Crystal  Space group  Method  Result  experiment
rhombohedral Mg2TeI2  R-3m  HSE06+D3  computed Eg^dir 3.22 eV; mass density 4.90 g/cm^3; E_hull (compound itself excluded from the hull) 12 meV/atom  -
tetragonal K2TiMoO6  P4mm  r²SCAN  computed Eg^dir 1.41 eV  -
Na2Ti3O7  P21/m  HSE06  computed Eg^dir 4.84 eV  optical gap = 3.7 eV (pristine, undoped, UV-vis diffuse reflectance)
tetragonal Ba2HfSe4  I4/mmm  HSE06  computed Eg^dir 1.39 eV  -
cubic LiTl2YCl6  Fm-3m  HSE06  computed Eg^dir 5.33 eV  -
rhombohedral Ba3Ge2O4Te3  R3m  HSE06  computed Eg^dir 2.38 eV  band gap = 2.08 eV (trigonal)
NaSCN  Pca21  PBEsol  computed Eg^dir 4.39 eV  -
monoclinic HfZrSeS5  Pm  r²SCAN  computed Eg^dir 1.26 eV  -
rhombohedral KYO2  R-3m  HSE06  computed Eg^dir 5.81 eV  -
monoclinic NaTaN2  P2/c  HSE06  computed Eg^dir 2.57 eV  -
NaNbMoO6  P21  r2SCANh  computed Eg^dir 3.45 eV; mass density 4.53 g/cm^3  -
rhombohedral Cs2NaTlF6  R-3m  r²SCAN  computed Eg^dir 4.50 eV  -
trigonal calcium magnesium nitride (CaMg2N2)  P-3m1  r²SCAN  computed Eg^dir 2.70 eV  band gap = 3.25 eV (powder, optical reflectance)
rhombohedral TlLuSe2  R-3m  HSE06  computed Eg^dir 2.51 eV  -
orthorhombic Na2TlInBr4  Amm2  HSE06  computed Eg^dir 2.46 eV  -
orthorhombic KAlHF3  Pmmm  HSE06  computed Eg^dir 8.36 eV  -
tetragonal ZnBeTe2  I-42d  HSE06  computed Eg^dir 2.84 eV; mass density 5.38 g/cm^3; E_hull (compound itself excluded from the hull) 11 meV/atom  -
cubic KMgBO3  P2_13  r²SCAN  computed Eg^dir 5.28 eV  -
monoclinic CsSn(CO3)F  Cm  HSE06  computed Eg^dir 5.05 eV  -
NaTiSbO5  Cc  HSE06  computed Eg^dir 4.09 eV  -
monoclinic YSbP4  P2_1/m  r²SCAN  computed Eg^dir 0.30 eV  -
monoclinic TlNbO4  P2/c  r²SCAN  computed Eg^dir 2.76 eV  -
MgHfF6  R-3  r2SCAN+rVV10  computed Eg^dir 8.71 eV  -
Cd3AsI3  Pmm2  HSE06  computed Eg^dir 1.87 eV  -
orthorhombic Rb2AgVS4  Fddd  HSE06  computed Eg^dir 2.48 eV  -
orthorhombic CaNbO3(OH)  Pca2_1  HSE06  computed Eg^dir 4.82 eV  -
orthorhombic hydrogen iodide (HI)  Cmc2_1  HSE06  computed Eg^dir 5.02 eV  -
chalcopyrite copper indium telluride  -  HSE06  computed Eg^dir 1.04 eV; mass density 5.89 g/cm^3; E_hull (compound itself excluded from the hull) -66 meV/atom  band gap = 0.95 eV, density = 6.1 g/cm³ (chalcopyrite)
monoclinic mercurous sulfate (Hg2SO4)  P2/c  HSE06  computed Eg^dir 4.06 eV  -
rhombohedral K2SrZnBi2  R-3m  HSE06  computed Eg^dir 1.31 eV; mass density 4.54 g/cm^3; E_hull (compound itself excluded from the hull) 82 meV/atom  -
Cu3TeI  P-3m1  HSE06  computed Eg^dir 1.35 eV  -
tetragonal gallium antimonate (GaSbO4)  I4_1md  r²SCAN  computed Eg^dir 1.73 eV  -